Simulation summary

| Compound | Space group | System | experimental value | Functional | Remark | Result |
|---|---|---|---|---|---|---|
| beta-Cu₂HgI₄ | - | - | Cu2HgI4 (I-42m): band gap = 1.96 eV (film, optical measurement) | r²SCAN+rVV10 | - | theoretical VBM–CBM gap 0.87 eV |
| InAs–GaAs alloy (47% GaAs) doped with Zn to 10^19.3 cm⁻³, grown at 500 °C, anion share 0.2 and a hydrogen partial pressure of 10^−1 bar, with a post-growth anneal at 400 °C | - | - | - | VASP (PBEsol) | in holes, at the solubility limit | log10 doping limit (cm⁻³) 19.94 |
| Lu3AcIr4 | P4/mmm | (001) surface | - | DFT (r2SCAN) | - | vacuum work function 1.93 eV |
| Cs₅TeCl₄ | I4/m | - | - | r²SCAN+rVV10 | - | magnetization M 0.00 μ_B/atom |
| K₃Ir₄Sn₄ | I4̄3m | (110) face | - | r²SCAN+rVV10 | - | γ_surf 0.94 J m-2 |
| CaLaPd6 | P4/mmm | - | - | BEEF-vdW | - | magnetization M 0.00 μ_B/atom |
| CsPd₂P₂ | I4/mmm | (103) face | - | DFT (PBE) | perhaps lowered by a distortion | γ_surf 0.37 J m-2 |
| rhombohedral BiAlO₃ | - | - | - | r²SCAN+D4 | - | formation energy -2.33 eV/atom |
| Ba2Sb | I4/mmm | (101) surface | - | r²SCAN+rVV10 | - | vacuum work function 2.37 eV |
| ThSiSe | Imm2 | - | - | hybrid DFT (HSE06) | - | mean atomic volume 23.5 Å3/atom |
| Mg₂Al₂O₅ | P3̄m1 | - | - | DD-r²SCANH | - | energy by which the lowest direct gap exceeds the band gap with the DD-r2SCANH functional 0.00 eV |
| La₂NiO₄ | Immm | - | La2NiO4 (P42/ncm): ordered moment = 1.7 μB (for Ni, roughly) | r²SCAN+U | - | maximum local magnetic moment 1.60 Bohr magnetons; spontaneous magnetization 0.00 T; lowest energy among non-FM spin configurations, referenced to FM -122 meV per magnetic atom |
| Ra₅Cl₂F₈ | I4/mmm | - | - | DFT (r2SCAN) | - | magnetization M 0.00 μ_B/atom |
| wurtzite MgTe | P6₃mc | - | - | r²SCAN+rVV10 | - | magnetization M 0.00 μ_B/atom |
| Si: the Si(001) surface with 1 As, 1 P and 3 H added, structure 9caf24 | - | - | - | Our DFT code (PBEsol) | - | energy relative to the starting structure -3.21 eV |
| BiTeCl | P6₃mc | - | - | r²SCAN+rVV10 | - | mean atomic volume 33.0 Å3/atom |
| BaSm₂MgO₅ | P4/mbm | - | - | DFT (r2SCAN) | - | formation energy -3.25 eV/atom |
| Ba3AuN | Pm-3m | (100) surface | - | r²SCAN+rVV10 | perhaps lowered by a distortion | γ_surf 0.34 J m-2 |
| ScOI | C2/m | - | - | DD-RSH-CAM | - | theoretical fundamental gap at the DD-RSH-CAM level 3.94 eV |
| SiC: 4H-SiC with 4 C and 1 H added, structure 6e0325 | - | - | - | Our DFT code (PBEsol) | - | energy relative to the starting structure -6.79 eV |
| KLaBe4N4 | P4/nbm | gap: HSE06, wavelength: 589, thickness: 500 | - | r²SCAN with independent particles and HSE06's gap, at long wavelengths | - | static refractive index in the independent-particle approximation 2.10; Δn(ω→0) in the IPA 0.015 |
| Cs₂SnI₂Cl₂ | Fmm2 | - | Cs2SnI2Cl2 (I4/mmm): optical gap = 2.62 eV | hybrid DFT (HSE06) | - | theoretical smallest valence-to-conduction band separation at the same k-point 2.12 eV |
| SrSeCl | C2/m | - | - | vdW-DF-cx | - | mean atomic volume 26.3 Å3/atom |
| MgPd₂Pb | Fm3̄m | (110) face | - | RPBE | - | RPBE ΔE_ads(*O) 0.47 eV; CO adsorption energy (RPBE) -0.79 eV; RPBE adsorption energy difference ΔE_O − ΔE_CO 1.25 eV |